TaTi4C5 (I4/mmm) by GGA-PBE -> calculated energy band gap 0.00 eV
SrPbTi2O6 (I4mm) by PBE0 -> calculated energy band gap 4.03 eV [experiment: Pb0.5Sr0.5TiO3 (alloy): optical gap 3.55 eV (film)]
CuPt-type In0.5Ga0.5P, P = 4.5 GPa by HSE06@PBE -> calculated energy band gap 1.78 eV [experiment: In0.5Ga0.5P (CuPt-ordered, R3m) at ambient pressure: band gap 1.85 eV (298 K, ordered alloy, smallest gap observed)]
t-zirconium dioxide, under biaxial strain of +1.2% in the (001) plane by GLLB-SC -> calculated energy band gap 6.89 eV [experiment: unstrained ZrO2 (tetragonal, P42/nmc): band gap 5.8 eV]
KMgAs (P4/nmm) by GGA-PBEsol -> calculated energy band gap 1.20 eV
ordered Sn0.25Ge0.75Se0.75Te0.25 (P4/mmm) by r²SCAN -> calculated energy band gap 0.00 eV
In2BN3 (P63mc) by HSE06@PBE -> calculated energy band gap 1.33 eV
Pb2ZrTiO6 (I4/m), +3% biaxial strain in the (001) plane by HSE -> calculated energy band gap 3.38 eV
α-germanium selenide by GW (G0W0@PBE) -> calculated energy band gap 0.88 eV [experiment: band gap 1.0 eV (single crystal, optical absorption)]
SiGe (P-6m2), +1% uniaxial strain along [11-20] by rSCAN -> calculated energy band gap 0.46 eV [experiment: Si0.5Ge0.5 (alloy, amorphous): optical gap 1.45 eV (film, hydrogenated a-Si,Ge:H, about 50 at.% Ge, glow discharge, Tauc plot)]
AlSc3O6 (R3), +1.5% [0001] uniaxial strain by AM05 -> calculated energy band gap 4.27 eV
InGa2Al3N6 (Cm) by GLLB-SC -> calculated energy band gap 3.38 eV
Ta5Nb (P2/m), +1.5% biaxial strain in (001), no Poisson relaxation by GGA-PBE -> calculated energy band gap 0.00 eV
Na2PtO2 (Immm), +0.5% uniaxial strain along [001] by HSE (remark: doubtful: the k-points may have missed a band edge, or a crossing of bands) -> calculated energy band gap 3.13 eV
Ca2TiSnO6 (P4/mmm) by WC -> calculated energy band gap 1.79 eV
HfMnGe (P-62m), +0.75% [0001] uniaxial strain by GGA-PBEsol -> calculated energy band gap 0.00 eV
TiAl2NbCo8 (R3m) by DFT-LDA -> calculated energy band gap 0.00 eV
Cs2NaBiCl6 (P4/mmm), at 8 GPa by r²SCAN -> calculated energy band gap 2.23 eV [experiment: Cs2NaBiCl6 (Fm-3m) at ambient pressure: optical gap 3.1 eV (powder, diffuse reflectance)]
CaMgH4 (P21/m), under biaxial strain of -2.25% in the (010) plane by HSE06@PBE -> calculated energy band gap 3.27 eV
Sb2Te3 (antimony(III) telluride), ultrathin sheet by HSE -> calculated energy band gap 1.02 eV
GaBP2 (P3m1), under biaxial strain of -0.8% in the (0001) plane by GGA-PBEsol (remark: doubtful: the gap is so narrow that the bands may be crossed or inverted) -> calculated energy band gap 0.14 eV
Sb2Sc5N7 (I-4m2) by GGA-PBEsol -> calculated energy band gap 0.00 eV
calcium magnesium metasilicate diopside by GGA-PBEsol -> calculated energy band gap 5.04 eV
BaFCl (P4/nmm), -0.5% biaxial strain in the (100) plane by HSE06@PBE -> calculated energy band gap 6.82 eV